DFT results

| Compound | Space group | System | Method | Remark | Result | experiment |
|---|---|---|---|---|---|---|
| cubic MnRhTe | F-43m, cubic | - | PBEsol | - | mean atomic volume 19 Å³ per atom | - |
| K3RbBr4 | Cmmm | - | PBEsol | without LO-TO splitting | highest phonon wavenumber at q = 0 (without LO–TO splitting) 134 1/cm | - |
| Ba3BPO3 | P63/mmc | - | DD-r2SCANH | - | theoretical smallest direct gap 3.200 eV | - |
| tetragonal V2SiO5 | I41/amd, tetragonal | - | MACE-MPA-0 (machine-learned potential) | - | isotropic shear modulus μ (Hill approximation) 55.29 GPa; VRH Young's modulus 149.4 GPa; second-order elastic constant C11 298.3 GPa; second-order elastic constant C12 138.5 GPa; second-order elastic constant C13 113.0 GPa; second-order elastic constant C33 213.8 GPa | - |
| monoclinic ordered Mg0.75Zn0.25O | C2/m, monoclinic | +0.8% biaxial strain in the (010) plane | r²SCAN | - | mean atomic volume 9 Å³ per atom | - |
| orthorhombic Sc2GaP | Cmcm, orthorhombic | +1% biaxial strain in the (001) plane | r²SCAN | - | mean atomic volume 20 Å³ per atom | - |
| tetragonal TiIrCuAl6 | P4mm, tetragonal | - | r²SCAN | - | mean atomic volume 17 Å³ per atom | - |
| trigonal HfV3S3Se5 | P3m1, trigonal | on the lattice of HfSn3S3Se5 | HSE06+D3(BJ) | - | magnetization M 0.3 μB/atom | - |
| CsMgI3 | P63/mmc | - | LDA | - | theoretical Eg 3.0 eV | band gap = 4.8 eV (CsNiCl3 type, approximate value) |
| Zr4Mo4Al3Ga | Amm2 | -2.4% biaxial strain in the (001) plane | HSE06 | - | electronic DOS in a window of about ±0.4 eV centered on the Fermi energy 0.414 states/eV per atom; average in-plane stress (tensile positive) -7.414 GPa | - |
| ScPtPd2 | P4/mmm | - | r²SCAN | - | E_f -1.0 eV per atom | - |
| orthorhombic ordered In0.5Al0.5P0.5Sb0.5 | Pmm2, orthorhombic | at 0.5 GPa | PET-MAD-S 1.6 (machine-learned potential) | - | mean κ_lat (T = 300 K) 19.37 W/(m·K); orientation-averaged phonon thermal conductivity at 300 K for isotopically pure material 19.55 W/(m·K) | - |
| MgGeO3 ilmenite | - | -1% uniaxial strain along [0001] | r2SCAN+D3(BJ) | - | mean atomic volume 10 Å³ per atom | unstrained MgGeO3 (R-3): volume = 9.67 Å³/atom (diffraction) |
| monoclinic MgGeN2 | Cm, monoclinic | - | PBEsol | - | minimum optical phonon frequency ω_min at the Γ point (imaginary modes negative) 139.0 1/cm; mean electronic dielectric constant ε∞ 5.364; static refractive index n(0) averaged over directions 2.316 | - |
| tetragonal ordered Cd0.75Mg0.25Te | P-4m2, tetragonal | - | HSE06@PBE | - | theoretical Eg 1.9 eV | - |
| hexagonal Sc3AuGa3Si2 | P-62m, hexagonal | - | r²SCAN | - | E_f -0.6 eV per atom | - |